Computed values

rhombohedral LaFeO3, +2.4% isotropic strain within the (0001) plane by LDA → magnetization M 0.68 Bohr magnetons per atom; vs observed: unstrained LaFeO3 (orthorhombic perovskite, Pnma): saturation moment per atom 0.0088 μB (single crystal, in a saturating field, weak ferromagnetic moment of canted antiferromagnet, bulk)
Na2MoBr6 in R-3, -1.5% uniaxial strain along [11-20] by SOGGA → magnetization M 0.22 Bohr magnetons per atom
trigonal nickel gallium germanide (Ni9GaGe2) in P-3m1 by r2SCAN+rVV10 → magnetization M 0.12 Bohr magnetons per atom
MnSnAl in P42/mmc, on the lattice of MnGaAl by r2SCAN → magnetization M 0.66 Bohr magnetons per atom
tetragonal Fe-Ni compound Fe5Ni in P4/mmm, [001] axis strained uniaxially by -3% by LDA (remark: not the ground state) → magnetization M 2.17 Bohr magnetons per atom
Cu2Sb-type MnAlGe, +2% isotropic strain within the (110) plane by HSE06 → magnetization M 1.21 Bohr magnetons per atom; vs observed: MnAlGe (P4/nmm): net moment 0.567 μB/atom (extrapolated to 0 K, by magnetisation measurements, on a single crystal)
cubic Mn-Pd-In compound MnPd2In in Fm-3m by HISS → magnetization M 1.21 Bohr magnetons per atom
hexagonal nickel gallium oxide (NiGaO3) in P6_3/mmc by r2SCAN+SOC → magnetization M 0.20 Bohr magnetons per atom
rhombohedral strontium copper silicide (Sr2CuSi) in R3m, lattice parameters set to Sr2CuGa values by LDA → magnetization M 0.00 Bohr magnetons per atom
tetragonal cerium iridium silicide (CeIrSi3) in I4mm by PBEsol+U (remark: doubtful) → magnetization M 0.04 Bohr magnetons per atom
cubic V-Co compound VCo in Pm-3m by MS1 → magnetization M 1.00 Bohr magnetons per atom
tetragonal Mn-Au-Cu compound Mn2Au3Cu in P4/mmm by r2SCAN → magnetization M 0.00 Bohr magnetons per atom
CoSn2I6 in C2/m by SCAN+rVV10 → magnetization M 0.33 Bohr magnetons per atom
monoclinic lithium nickel oxide (LiNiO2) in P2_1/c by LDA+U+SOC → magnetization M 0.25 Bohr magnetons per atom
CoIrNi2Cu8 in I4/mmm by PBEsol+SOC → magnetization M 0.19 Bohr magnetons per atom
cubic Mn-Al compound MnAl3 in Pm-3m, at 12 GPa by r2SCAN → magnetization M 0.54 Bohr magnetons per atom